At the r2SCAN+rVV10 level, CuGaTe<sub>2</sub> (copper gallium telluride) (space group #33) shows an average volume per atom of 26.9 Å3/atom.
According to r²SCAN, Pb<sub>2</sub>(BF<sub>4</sub>)F<sub>3</sub> (space group #157) has an average volume per atom of 15.1 Å3/atom.
When TeO2 (P41212) is measured, the volume is 14.66 Å³/atom (diffraction). According to r2SCAN+rVV10, TeO<sub>2</sub> (tellurium dioxide) (space group #14) has an average volume per atom of 18.2 Å3/atom.
At the r2SCAN+U level, Co1 O6 Pb2 Ta1 (space group C2/m) shows an average volume per atom of 12.7 Å3/atom.
According to r²SCAN, Cs2RbCu3P2 (space group R-3m) has an average volume per atom of 28.3 Å3/atom.
According to r²SCAN, SrNbN<sub>2</sub> (space group #166) has an average volume per atom of 13.3 Å3/atom.
Measurements on Cs2PdI2Br4 (I4/mmm) find a volume of 36.38 Å³/atom (diffraction). According to r2SCAN+rVV10, Cs2PdI2Br4 (space group I4/mmm) has an average volume per atom of 35.0 Å3/atom.
At the r2SCAN+rVV10 level, RbTl<sub>2</sub>BSe<sub>3</sub> (space group #198) shows an average volume per atom of 30.3 Å3/atom.